Simulation summary

At the rev-vdW-DF2 level, GeVCSn (R3m) (P = 8 GPa) shows a lattice constant a of 3.035 Å, a lattice constant c of 24.37 Å, a ρ_calc of 6.516 g/cc, an average nearest-neighbor distance of 2.142 Å, a shortest Sn–neighbor distance in the first coordination shell of 2.284 Å and a largest Sn–ligand distance in the first coordination shell of 2.284 Å.
At the r2SCAN meta-GGA level, ordered Sn0.125Si0.875C (Pm) shows a lattice constant a of 5.443 Å, a b lattice parameter of 3.135 Å, a lattice constant c of 10.30 Å, a ρ_calc of 3.887 g/cc, an average nearest-neighbor distance of 1.893 Å and an interaxial angle β in the conventional cell of 90.01 deg.
At the DFT (PBE) level, ferric titanate (Cmc21) (-3% [100] uniaxial strain) shows a lattice constant a of 3.626 Å, a b lattice parameter of 10.14 Å, a lattice constant c of 10.13 Å, a ρ_calc of 4.272 g/cc, an average nearest-neighbor distance of 1.916 Å and a shortest Ti–neighbor distance in the first coordination shell of 1.893 Å. Measurements on unstrained Fe2TiO5 (pseudobrookite, Cmcm) find a density of 4.36 g/cm³ (from X-ray cell).
At the PBE+D3(BJ) level, Ti2Hf3Se6Te4 (P3m1) shows a lattice constant a of 3.692 Å, a lattice constant c of 31.26 Å, a ρ_calc of 7.269 g/cc and an average nearest-neighbor distance of 2.686 Å.
According to r2SCAN meta-GGA, kyanite (Al2SiO5) (-1.5% [001] uniaxial strain) has a lattice constant a of 5.590 Å, a b lattice parameter of 7.137 Å, a lattice constant c of 7.732 Å, a ρ_calc of 3.700 g/cc, an average nearest-neighbor distance of 1.710 Å and a shortest Si–neighbor distance in the first coordination shell of 1.622 Å. In the lab, Al2SiO5 (P-1) shows a = 7.12, b = 7.848, c = 5.574 Å (single crystal, single-crystal X-ray diffraction, on the paper's own axes). In the lab, unstrained Al2SiO5 (kyanite, P-1) shows a density of 3.675 g/cm³ (298 K, X-ray diffraction).
At the DFT (PBE) level, Mo3W5N8 (C2/m) (+1.2% uniaxial strain along [001]) shows a lattice constant a of 9.865 Å, a b lattice parameter of 5.693 Å, a lattice constant c of 5.836 Å, a ρ_calc of 13.37 g/cc, an average nearest-neighbor distance of 2.191 Å and a shortest N–neighbor distance in the first coordination shell of 2.185 Å.
At the DFT (PBE) level, TiSi2O6 (C222) (-3% (001) biaxial strain) shows a lattice constant a of 5.023 Å, a b lattice parameter of 9.208 Å, a lattice constant c of 6.068 Å, a ρ_calc of 2.367 g/cc, an average nearest-neighbor distance of 1.643 Å and a shortest Ti–neighbor distance in the first coordination shell of 1.807 Å.
At the DFT (PBE) level, γ′-Fe4C (ISPIN = 1) shows a lattice constant a of 3.697 Å, a ρ_calc of 7.739 g/cc and an average nearest-neighbor distance of 2.001 Å.
According to DFT (PBE), Hf3Ru2CoAs3 (hafnium ruthenium cobalt arsenide) (Amm2) has a lattice constant a of 3.913 Å, a b lattice parameter of 11.37 Å, a lattice constant c of 6.425 Å, a ρ_calc of 11.86 g/cc, an average nearest-neighbor distance of 2.541 Å and a shortest Ru–neighbor distance in the first coordination shell of 2.525 Å.
At the DFT (PBE) level, chromium diantimonide (Fdd2) (+3% (010) biaxial strain) shows a lattice constant a of 12.41 Å, a b lattice parameter of 13.63 Å, a lattice constant c of 6.842 Å, a ρ_calc of 6.784 g/cc, an average nearest-neighbor distance of 2.744 Å and a shortest Sb–neighbor distance in the first coordination shell of 2.744 Å. Experiment gives unstrained CrSb2 (loellingite, Pnnm) a density of 7.24 g/cm³.
According to DFT (PBEsol), trinickel aluminide (Fm-3m) (P = 12 GPa) has a lattice constant a of 5.499 Å, a ρ_calc of 8.112 g/cc and an average nearest-neighbor distance of 2.381 Å. Measurements on Ni3Al (Pm-3m) at ambient pressure find a density of 7.5 g/cm³.
According to DFT (PBE), 8H-zinc sulphide (+3% [0001] uniaxial strain) has a lattice constant a of 3.823 Å, a lattice constant c of 25.92 Å, a ρ_calc of 3.945 g/cc, an average nearest-neighbor distance of 2.364 Å, a shortest S–neighbor distance in the first coordination shell of 2.363 Å and a largest S–ligand distance in the first coordination shell of 2.398 Å. When unstrained ZnS (8H, P63mc) is measured, a = 3.82, c = 24.96 Å. When unstrained ZnS (wurtzite, P63mc) is measured, the density is 4.0859 g/cm³ (298 K, X-ray diffraction).
According to DFT (PBEsol), Pb2TiBiO6 (lead titanium bismuth oxide) (Fm-3m) (P = 4 GPa) has a lattice constant a of 8.166 Å, a ρ_calc of 9.357 g/cc, an average nearest-neighbor distance of 2.142 Å and a mean bond length between the Ti site and its 6 nearest neighbours of 1.926 Å.
According to DFT (PBEsol), CaMgAsI (Pmm2) (+2% biaxial strain in the (001) plane) has a lattice constant a of 4.588 Å, a b lattice parameter of 4.803 Å, a lattice constant c of 6.554 Å, a ρ_calc of 3.060 g/cc, an average nearest-neighbor distance of 2.734 Å and a shortest Ca–neighbor distance in the first coordination shell of 2.798 Å.
According to DFT (PBEsol), VMnZn6 intermetallic (P4/mmm) (-1.6% (001) biaxial strain) (remark: doubtful) has a lattice constant a of 3.712 Å, a lattice constant c of 7.496 Å, a ρ_calc of 8.010 g/cc, an average nearest-neighbor distance of 2.620 Å, a shortest Mn–neighbor distance in the first coordination shell of 2.619 Å and a largest Mn–ligand distance in the first coordination shell of 2.625 Å.
At the r2SCAN meta-GGA level, Li6CuAl intermetallic (P-6m2) (remark: doubtful) shows a lattice constant a of 5.656 Å and an average nearest-neighbor distance of 2.745 Å.